DFT results

Compound, Space group, System, Theory, Remark, Result, lab value
Ba2NbTiO6, P4/mmm, -, PBE, -, density of states within about 0.2 eV of the Fermi level 0.219 states/eV per atom, -
full-Heusler MnCo2Ge, -, -, PBEsol, -, density of states within about 0.2 eV of the Fermi level 0.318 states/eV per atom; mean Fermi velocity 5.073 10⁵ m/s; spin polarisation near the Fermi level 97.49 %; largest spin moment on one atom 2.903 μB, "ordered moment 3.25 μB (for Mn, XMCD)"
RuNi2Pb, Fm-3m, -, PBEsol, -, formation energy 0.40 eV/atom, -
Ru3NiSi8, R-3m, -, PBE, -, density of states within about 0.4 eV of the Fermi level 0.427 states/eV per atom, -
wurtzite GaP, P63mc, +1% uniaxial strain along [11-20], PBEsol, -, "energy relative to the unstrained cell 0.787 meV/atom; uniaxial stress, positive in tension 1.374 GPa", -
SnTiMoTe6, Cm, "(001) biaxial strain, ε = +0.5%", rev-vdW-DF2, -, longest distance from Sn to its first shell of neighbours 3.045 Å; strain normal to the (001) plane -0.143 %, -
PtCu2, C2/m, -, MACE-MPA-0 (machine-learned potential), -, volume 13.4 Å³/atom, -
K3NaCr2O8, P-3m1, at 6 GPa, r2SCAN, -, change in volume -11.65 %, -
ordered GaAs0.8Sb0.2, Cm, "ε_[010] = +1.5%, uniaxial", PBEsol, -, lattice constant a 13.51 Å; lattice constant b 4.153 Å; lattice constant c 9.971 Å; density 5.273 g/cm³; mean distance to the nearest neighbour 2.480 Å; shortest distance from Sb to its first shell of neighbours 2.604 Å, -
CaCd, R-3m, -, LDA, -, density of states within about 0.2 eV of the Fermi level 0.857 states/eV per atom, -
Hf4CN3, Pm-3m, external pressure of 7.5 GPa, r2SCAN, -, Poisson's ratio (Hill average) 0.231; longitudinal speed of sound in a polycrystal 6.429 km/s; transverse speed of sound in a polycrystal 3.804 km/s; elastic Debye temperature 555.8 K, -
ZrVTa2Ti2C6, P3m1, -3% biaxial strain in the (0001) plane, PBE, doubtful: it includes the strain energy of another functional's geometry, energy relative to the unstrained cell 59.59 meV/atom, -
PtPdSe4, P21/c, external pressure of 2 GPa, HSE03, -, calculated band gap 0.00 eV, -
Sr2SnTiO6, I4/m, -, PBEsol, -, lowest optical phonon at the zone centre (negative if imaginary) -40.89 cm⁻¹; mean electronic relative permittivity 4.986; long-wavelength refractive index (mean over directions) 2.233; birefringence (extraordinary less ordinary index) 0.019, -
ordered Ge0.5Si0.5O2, C2, "(001) biaxial strain, ε = -2.4%", PBE, -, longest distance from Ge to its first shell of neighbours 1.759 Å; strain normal to the (001) plane 0.584 %, -
Fe2Co2Pd3, I4mm, -, PBE, -, volume 13.2 Å³/atom, -